First-principles data

TiSb2 (I4/mcm) | SevenNet-l3i5 (machine-learned potential) | formation energy per atom -0.41 eV/atom
antifluorite lithium telluride (Fm$\bar{3}$m, no. 225), at 4.5 gigapascals | DFT-PBEsol | atomic volume 19.7 Å³ per atom [experiment: Li2Te (Fm-3m) at ambient pressure: volume 22.93 Å³/atom (diffraction)]
Hf$_{2}$CN (P4/mmm, no. 123) | DFT-PBE | N(E) within ~0.2 eV of E$_{F}$ 0.221 states/eV per atom | average electron speed at the Fermi level 8.981 10⁵ m/s
InBN2 (P-4m2), +1% biaxial strain in the (001) plane | DFT-PBEsol | elastic stiffness constant C$_{33}$ 405.5 GPa | elastic stiffness constant C$_{44}$ 118.2 GPa | E$_{strained}$ − E$_{unstrained}$ 1.985 meV per atom | half-trace of the in-plane stress tensor (compression negative) 3.432 GPa | polycrystalline Poisson's ratio ν (Hill average) 0.273 | longitudinal wave speed c$_{L}$ in a polycrystal 7.499 km/s